DFT results

- ordered Sn0.5Ge0.5 (space group Cm, no. 8): DFT (r2SCAN) cell length a 14.35 Å, b-axis length 4.322 Å, cell parameter along the c axis 6.141 Å
- La4SbP2Se (space group P2/m, no. 10), substitutional As impurity at the P site (site 1 of 2), on 1 of 8 sublattice sites: DFT (r2SCAN) cell length a 7.573 Å, b-axis length 4.379 Å, cell parameter along the c axis 7.654 Å, mean distance between the dopant and its 6 nearest neighbours 3.080 Å, per-atom volume change ΔV/V_0 0.399 %
- FrAsSe3 (space group P2_1, no. 4): DFT (r2SCAN) cell length a 5.047 Å, b-axis length 8.188 Å, cell parameter along the c axis 8.878 Å
- CdI2-type tin diselenide, substitutional Mo impurity at the Sn site, on 1 of 9 sublattice sites: r2SCAN+rVV10 cell length a 3.826 Å, cell parameter along the c axis 6.146 Å, mean distance between the dopant and its 6 nearest neighbours 2.561 Å, per-atom volume change ΔV/V_0 -1.586 %
- VFeP (space group Pnma, no. 62): DFT (r2SCAN) cell length a 5.863 Å, b-axis length 3.461 Å, cell parameter along the c axis 6.631 Å, crystal density 6.800 g/cm³, mean nearest-neighbor separation 2.273 Å, mean V–neighbor distance (15 nearest neighbors) 2.700 Å
- V3MoO6 (space group R3, no. 146), substitutional Cl impurity at the O site (site 2 of 2), on 1 of 24 sublattice sites: DFT (r2SCAN) (remark: doubtful) cell length a 5.031 Å, cell parameter along the c axis 14.44 Å, mean distance between the dopant and its 4 nearest neighbours 2.306 Å, per-atom volume change ΔV/V_0 2.907 %
- MgGeF4 (space group P1, no. 1): rVV10 cell length a 4.783 Å, b-axis length 5.611 Å, cell parameter along the c axis 7.213 Å, crystal density 3.420 g/cm³, mean nearest-neighbor separation 1.945 Å, average spacing between adjacent layers 6.257 Å
- ordered In0.8Ga0.2Te0.8Se0.2 (space group Imm2, no. 44): DFT (r2SCAN) cell length a 4.311 Å, b-axis length 6.094 Å, cell parameter along the c axis 21.63 Å
- MoRuCoSi3 (space group R3m, no. 160), substitutional vanadium impurity at the Mo site (4-fold site), on 1 of 6 sublattice sites: DFT (r2SCAN) cell length a 3.870 Å, cell parameter along the c axis 39.90 Å, mean distance between the dopant and its 4 nearest neighbours 2.366 Å, per-atom volume change ΔV/V_0 -0.697 %
- Sr2Sb2Te, (101) thin film, roughly 12 angstroms thick, using the ordered phase's crystallographic axes: DFT-PBEsol cell length a 4.282 Å, b-axis length 18.19 Å, mean nearest-neighbor separation 3.130 Å, out-of-plane distance between the outermost atoms 10.90 Å
- IrIn2 (space group I4/mcm, no. 140): DFT-PBEsol cell length a 6.421 Å, cell parameter along the c axis 5.724 Å, crystal density 11.87 g/cm³, mean nearest-neighbor separation 2.774 Å, mean Ir–neighbor distance (10 nearest neighbors) 2.792 Å
- Ba2SnBi2 (space group Cc), Sr substituting for Ba (7-fold site), 1 in 12: DFT (r2SCAN) cell length a 4.721 Å, b-axis length 22.69 Å, cell parameter along the c axis 7.539 Å, mean distance between the dopant and its 7 nearest neighbours 3.582 Å, per-atom volume change ΔV/V_0 -0.731 %
- Ta2IrAl3 (space group P63/mmc): DFT (r2SCAN) cell length a 5.130 Å, cell parameter along the c axis 8.028 Å
- antiperovskite Ca3SnO (space group Pm-3m, no. 221), substitutional S impurity at the Sn site, on 1 of 7 sublattice sites: DFT (r2SCAN) cell length a 4.796 Å, mean distance between the dopant and its 12 nearest neighbours 3.426 Å, per-atom volume change ΔV/V_0 -1.296 %
- black phosphorus (space group Cmce, no. 64), C substitutional, on 1 of 24 sublattice sites: r2SCAN+D3(BJ) cell length a 3.254 Å, b-axis length 10.41 Å, cell parameter along the c axis 4.446 Å, mean distance between the dopant and its 3 nearest neighbours 1.792 Å, per-atom volume change ΔV/V_0 -2.689 %
- delafossite ScCuO2 (space group R-3m), Hf substituting for Sc, 1 in 13: DFT (r2SCAN) cell length a 3.221 Å, cell parameter along the c axis 17.05 Å, mean distance between the dopant and its 6 nearest neighbours 2.094 Å, per-atom volume change ΔV/V_0 0.430 %
- Zr3Ge2SiN8 (space group Imm2, no. 44), substitutional Bi impurity at the Zr site (6-fold site), on 1 of 6 sublattice sites: DFT-PBEsol cell length a 5.926 Å, b-axis length 6.279 Å, cell parameter along the c axis 9.143 Å, mean distance between the dopant and its 6 nearest neighbours 2.334 Å, per-atom volume change ΔV/V_0 2.617 %
- Hf3ZrO (space group Pm-3m, no. 221): DFT (r2SCAN) cell length a 4.498 Å, crystal density 11.73 g/cm³, mean nearest-neighbor separation 2.435 Å, mean Hf–neighbor distance (2 nearest neighbors) 2.249 Å
- TiVO4 (space group Pmc21): hybrid DFT (HSE06) cell length a 3.684 Å, b-axis length 8.908 Å, cell parameter along the c axis 5.849 Å, crystal density 2.817 g/cm³, mean nearest-neighbor separation 1.769 Å, minimum atomic pair distance r_min 1.644 Å
- SrRhPdP2 (space group I-4m2): DFT (r2SCAN) cell length a 4.171 Å, cell parameter along the c axis 9.799 Å
- YAuSi (space group P31m), Li substituting for Au, 1 in 9: DFT (r2SCAN) cell length a 7.011 Å, cell parameter along the c axis 4.156 Å, mean distance between the dopant and its 12 nearest neighbours 3.025 Å, per-atom volume change ΔV/V_0 0.098 %
- MoVS3Te (space group P3m1, no. 156), substitutional I impurity at the Te site (next to 3 Mo), with 25% iodine: rVV10 cell length a 3.310 Å, cell parameter along the c axis 25.34 Å, mean distance between the dopant and its 3 nearest neighbours 2.869 Å, per-atom volume change ΔV/V_0 0.123 %
- tetradymite-type Sb2SeTe2: rVV10 cell length a 4.299 Å, cell parameter along the c axis 30.15 Å; vs observed: a = 4.178, c = 29.896 Å (rhombohedral tetradymite, 300 K, hexagonal setting, powder XRD)
- Ba7Sr4Ca (space group P-3m1, no. 164), substitutional Y impurity at the Sr site (site 1 of 2), on 1 of 16 sublattice sites: DFT (r2SCAN) (remark: doubtful: the cells may be in different spin or electronic states, so their differences needn't come from the stated change) cell length a 6.965 Å, cell parameter along the c axis 17.14 Å, mean distance between the dopant and its 8 nearest neighbours 4.117 Å, per-atom volume change ΔV/V_0 -0.305 %